First-principles data

BaCa [Pm-3m]; PET-OMat-S (machine-learned potential); formation energy per atom 0.03 eV per atom
WZ InAs; TPSS (remark: doubtful: it includes the strain energy of another functional's geometry); formation energy per atom -0.20 eV per atom; vs measured: InAs (F-43m): formation enthalpy -60 kJ/mol (at 298 K, by tin solution calorimetry)